Calculated properties

With LDA, we obtain for L10 FeNi (P4/mmm, #123) a net magnetization of 1.57 Bohr magnetons per atom. As measured, Fe0.5Ni0.5 (alloy, Fm-3m) has a saturation moment per atom of 1.65 μB (magnetisation).